Calculated properties

Mo<sub>4</sub>NbHf in No. 123 by r²SCAN → phonon contribution to the resistivity at room temperature along the best-conducting axis 5.31 uOhm cm, ratio of the resistivity along the least conductive direction to that along the most conductive 2.21, electrical resistivity due to phonon scattering at 77 K, calculated with Ziman's formula and the r2SCAN functional 0.83 uOhm cm, r2SCAN phonon-limited TCR at room temperature 0.373 % per K, Drude mean free time of electrons at room temperature from the r2SCAN functional 18.9 fs, unscreened plasma frequency ω<sub>p</sub> from the r²SCAN functional 6.31 eV
Cu<sub>2</sub>MgLa<sub>2</sub> in No. 65 by r²SCAN → phonon contribution to the resistivity at room temperature along the best-conducting axis 47.35 uOhm cm, ratio of the resistivity along the least conductive direction to that along the most conductive 1.36, electrical resistivity due to phonon scattering at 77 K, calculated with Ziman's formula and the r2SCAN functional 12.03 uOhm cm, r2SCAN phonon-limited TCR at room temperature 0.344 % per K, Drude mean free time of electrons at room temperature from the r2SCAN functional 7.3 fs, unscreened plasma frequency ω<sub>p</sub> from the r²SCAN functional 3.43 eV
ScTe in No. 194 by PBEsol → phonon-limited TCR at room temperature 0.36 % per K
MoZrC<sub>2</sub> in No. 194 by r²SCAN → magnetization M 0.0 μB per atom
CuPaCl6 in R-3 by r²SCAN → average sound velocity v<sub>m</sub> 1.70 km/s, maximum speed of sound in any direction 3.53 km/s, minimum acoustic velocity v<sub>min</sub> over all propagation directions 1.27 km/s, polycrystalline acoustic impedance 11.1 MRayl, Cahill–Watson–Pohl κ<sub>L</sub>,min at room temperature 0.36 W/mK
SrHI in P4/nmm by r²SCAN → cell volume per atom 27 Å3/atom [experiment: volume 26.91 Å³/atom (diffraction)]
Co3Cu2Be2Ga2 in I4/mmm by r²SCAN → largest atomic magnetic moment 0.66 Bohr magnetons, saturation magnetisation μ_0M_s 0.00 T, abs(P(E<sub>F</sub>)) 0.0 %, lowest energy among non-FM spin configurations, referenced to FM -11 meV per magnetic atom
Ni<sub>2</sub>CuO<sub>4</sub> in No. 10 by r²SCAN → magnetization M 0.0 μB per atom
TlAgO2 in R-3m by r2SCAN+rVV10 → D<sub>calc</sub> 8.91 g cm⁻³, formation energy with respect to competing phases 4 meV per atom, energy of cohesion 3.39 eV atom⁻¹, total DOS at the Fermi energy 0.13 per eV per atom
CaZnSb in P63/mmc by r²SCAN → cell volume per atom 25 Å3/atom
HfK<sub>2</sub>S<sub>2</sub>F<sub>2</sub> in No. 55 by r2SCAN+rVV10 → D<sub>calc</sub> 3.96 g cm⁻³, formation energy with respect to competing phases 48 meV per atom, energy of cohesion 4.96 eV atom⁻¹
Ga<sub>4</sub>Cu<sub>2</sub>Co in No. 123 by LDA → magnetization M 0.0 μB per atom
BaMgNH in R3m by r²SCAN → magnetization M 0.0 μB per atom
MgKH<sub>3</sub> in No. 221 by r²SCAN → D<sub>calc</sub> 1.73 g cm⁻³, formation energy with respect to competing phases -17 meV per atom, energy of cohesion 2.27 eV atom⁻¹
Heusler InZrAu<sub>2</sub> in No. 225 by r2SCAN, from the optical spectrum → ω<sub>p</sub>,intra 5.30 eV
Na<sub>2</sub>O<sub>2</sub> in No. 136 by r2SCAN, of the electrons alone, at long wavelengths → refractive index anisotropy (Δn) 0.058, index of refraction (n) 1.474